Simulation summary

crystal	space group	system	method	remark	net moment [μB per atom]	lab value
Na₆MnCl₈	Fm3̄m	uniaxial strain ε = +3% along [110]	r2SCAN+rVV10	-	0.33	-
La₄NiGa₁₂	Im3̄m	-	DFT (PBE)	-	0.00	-
TiZn2	P63/mmc	-	BLYP	-	0.38	-
ordered Hf₀.₅Zr₀.₅MoO₄	C222	-	AM05	-	0.29	-
SrFeCO₂	P4/mmm	+2.4% biaxial strain parallel to (100)	r2SCAN meta-GGA	-	0.36	-
ScVNb₂O₈	C222	fixed ScAlNb₂O₈ cell	MS2	-	0.16	-
corundum V2O3	R-3c	-	r2SCAN meta-GGA	doubtful: the cells may be in different spin or electronic states, so their differences needn't come from the stated change	0.52	-
TiCo₂Al	P4/mmm	ε = -4.5% along [001], all other strain components zero	DFT (PBEsol)	-	0.13	unstrained TiCo2Al (L2_1, Fm-3m): saturation moment per atom = 0.177 μB
GdLaSiP₉	P2₁/m	-	PBE+U	-	0.61	-
GdTaO4	P2/c	+3% biaxial strain in the (001) plane, other dimensions held	DFT (PBEsol)	-	1.17	unstrained GdTaO4 (C2/c): saturation moment per atom = 1.147 μB (powder, saturating magnetisation at 2 K and 9 T)
Sr₃ZrMn₂O₉	P6₃/mmc	-	PBE+U	-	0.00	-
chromium(II,III) fluoride	C2/c	-	LDA+U	-	1.00	-
Nb₃VO₈	C2/m	-	SCAN	-	0.29	-
1T-VTe2	P-3m1	+3% uniaxial strain along [0001], other dimensions held	DFT-LDA	-	0.21	-
ordered MnSe₀.₂₅Te₀.₇₅	Pmm2	shear strain of +5.4% between the [100] and [001] directions	vdW-DF-cx	-	0.00	-
Hf₃V₂Se₈Te₂	P3m1	-	DFT-LDA	-	0.15	-
Fe₆PtNi	P4/mmm	-	WC	-	2.11	-
Co₄Fe₂InGe	P4/nmm	-	WC	-	1.35	-
FePt₂Mn	Pmmm	-	DFT (PBEsol)	not the ground state	1.76	-
FeCoO₂	P3m1	uniaxial strain ε = +0.75% along [0001]	DFT (PBEsol)	-	1.75	-
B1 chromium nitride	-	-	DFT (PBE)	not the ground state	1.27	-
KLaCrO₄	Cmmm	Amm2-ordered, unlike-pair fraction 67%	HSEsol	-	0.29	-
V2S2SeTe	P3m1	-	rev-vdW-DF2	-	0.25	-
CsCoZn₃F₉	P6̄c2	-	r2SCAN meta-GGA	-	0.21	-
CsTl2FeF5	P4/mbm	-	PBE+U	-	0.44	-
CdNiTiTe4	-	sheet, +1% biaxial strain in its plane	DFT (PBEsol)	-	0.01	-
Mn₂SeSO₈	Amm2	+2% biaxial strain in (001), no Poisson relaxation	PBE+U	-	0.83	-
VMo₃Se₅Te₃	P3m1	-	rev-vdW-DF2	-	0.07	-
Co₃Si₂	P6̄m2	fixed Ru₃Si₂ cell	AM05	-	0.52	-
Ag₂Co₂Si₂O₇	Ama2	-	PBE+U	-	0.00	-
YFeTeO₆	P3̄1c	-	r2SCAN meta-GGA	-	0.56	-
MnFeCo₃Pd₃	Pmmm	-	DFT-LDA	-	1.27	-